Simulation summary

When CsPt2Se3 (R-3m) is calculated with LAK, the me* is 0.41 mₑ.
We ran MACE-MPA-0+D3(BJ) (machine-learned potential) on B2NP (P-6m2) and found that its polycrystalline shear modulus in the Voigt-Reuss-Hill approximation is 49.86 GPa, its Hill-averaged Young's modulus is 132.9 GPa, its C11 is 481.2 GPa, its C12 is 303.4 GPa, its C13 is -13.71 GPa and its C33 is 113.7 GPa.
Measurements on GeO2 (P42/mnm) find a volume of 9.22 Å³/atom (diffraction). We ran RPBE on tetragonal GeO2 and found that its volume per atom is 10.2 Å³/atom.
We ran DFT (PBEsol) on YNaOS (P3m1) (at the lattice parameters of YAgOS) and found that its mean distance between the sodium site and the 2 closest atoms is 2.266 Å.
When BaSr2Cl6 (P-6) is calculated with r2SCAN meta-GGA, the me* is 0.60 mₑ.
We ran DFT-LDA on GaB5N3P3 (P3m1) and found that its E_form is -0.45 eV atom⁻¹.
We ran AM05 on Pb3SSe2 (C2/m) and found that its computed Eg^dir is 0.363 eV.
We ran PBEsol+D3 on an atomically thin sheet of InGaTe2 (remark: doubtful) and found that its ionisation energy is 5.30 eV.
When TaMo3C4 (Pm-3m) is calculated with DFT (PBEsol), the ν_VRH is 0.276, the longitudinal sound speed in the polycrystalline material is 7.657 km s⁻¹, the isotropic aggregate VS is 4.261 km s⁻¹ and the elastic-constant Debye temperature TD is 646.7 K.
We ran DFT (PBEsol) on SnGeSi2O8 (P2/m) and found that its a-axis length is 4.396 Å, its lattice constant b is 2.874 Å, its lattice constant c is 8.845 Å, its calculated density is 5.580 g/cm³, its mean nearest-neighbor separation is 1.829 Å and its β angle of the conventional unit cell is 90.83 deg.
When ScRu (Pm-3m) is measured, the volume is 16.43 Å³/atom (diffraction). We ran PET-OMAD-S (machine-learned potential) on B2 ScRu and found that its volume per atom is 15.8 Å³/atom.
We ran WC on alpha-Cr and found that its density of states N(E) averaged over approximately EF ± 0.2 eV is 0.683 states/eV per atom and its average band velocity magnitude at EF is 5.420 10⁵ m/s.
We ran DFT (PBE) on Ta3CN2 (Amm2) (under biaxial strain of -1.5% in the (001) plane) and found that its d_max from Ta to its first coordination shell is 2.181 Å and its out-of-plane strain ε⊥ for the (001) orientation is 1.113 %.
When Sb2Te2S (R3m) is calculated with HSE06@PBE, the computed Eg^dir is 0.639 eV.
When In2GeSiO7 (Cm) is calculated with DFT (PBEsol), the a-axis length is 6.578 Å, the lattice constant b is 8.745 Å, the lattice constant c is 4.841 Å, the calculated density is 5.392 g/cm³, the mean nearest-neighbor separation is 1.761 Å and the β angle of the conventional unit cell is 102.0 deg.
When ScPb2TaO6 (P4/mmm) (P4/mmm starting geometry) is calculated with DFT (PBEsol), the E_form is -2.37 eV atom⁻¹.
When VTaC2 (R-3m) (under biaxial strain of +1% in the (10-10) plane) is calculated with PET-OMAD-S (machine-learned potential), the strain-induced change in total energy is 3.160 meV/atom and the half-trace of the in-plane stress tensor (compression negative) is 5.200 GPa.
When CoVSi2 (Pmmm) is calculated with r2SCAN meta-GGA, the density of states N(E) averaged over approximately EF ± 0.2 eV is 0.742 states/eV per atom, the average band velocity magnitude at EF is 2.411 10⁵ m/s, the polycrystalline shear modulus in the Voigt-Reuss-Hill approximation is 38.18 GPa and the Hill-averaged Young's modulus is 108.0 GPa.
When GeSiO4 (P-421m) is calculated with rigid-ion Morse (force field), the volume per atom is 8.9 Å³/atom.
We ran r2SCAN meta-GGA on HfNbSnO6 (Imm2) and found that its computed E_gap is 0.00 eV.
When Ga2AlSbAs2 (Cm) (under biaxial strain of -2% in the (001) plane) is calculated with DFT (PBEsol), the me* is 0.05 mₑ.
When BaSr2Ti3O9 (P-3m1) is calculated with r2SCAN meta-GGA, the lowest zone-center optical phonon frequency (negative if imaginary) is -138.9 cm⁻¹.
We ran r2SCAN meta-GGA on Ag10Cu2Sn3Sb (Pm) ([010] axis strained uniaxially by +0.8%) and found that its a-axis length is 6.000 Å, its lattice constant b is 4.745 Å, its lattice constant c is 10.25 Å, its calculated density is 9.584 g/cm³, its mean nearest-neighbor separation is 2.868 Å and its minimum distance from Sn to its nearest neighbors is 2.819 Å.
We ran optB88-vdW on AuGaTe2 (P3m1) (remark: doubtful) and found that its average band velocity magnitude at EF is 3.524 10⁵ m/s.